formula  symmetry  case  functional  remark  result  observed
VTaSe4  P2/c  -  GGA-PBEsol  -  crystallographic density D_x 7.550 g/cc; average nearest-neighbor distance 2.445 Å; a-axis length 5.642 Å; unit-cell edge length b 7.160 Å; unit-cell parameter c 5.965 Å; interaxial angle β in the conventional cell 90.71 °  -
Fe2NiB2  P4/mbm  -  LDA  doubtful  formation enthalpy -0.38 eV/atom  -
tantalum monocarbide  P63/mmc  started as NiAs type  r²SCAN  -  average volume per atom 11.7 Å³ per atom  TaC (Fm-3m): volume 11.04 Å³/atom (diffraction)
Zr4CoPdP2  Pm  -  r2SCAN-L  -  theoretical E_gap 0.00 eV  -
lithium metaaluminate  P63/mmc  -  GLLB-SC  -  hole effective mass (harmonic mean over directions) 1.360 m_0  -
TiVS2Se2  P-3m1  -  rMS-RPBEl  -  density of states within about 0.2 eV of the Fermi energy 0.373 states/eV per atom; spin polarisation in the vicinity of the Fermi level 53.42 %; highest spin magnetic moment among all atomic sites 1.310 μB  -
Hg3Zn2CdSe3Te3  Cm  -  HSE06  -  theoretical E_gap 0.44 eV  -
PdPtFe6  P-6m2  -  rev-vdW-DF2  -  total magnetic moment per atom 2.12 μB/atom  -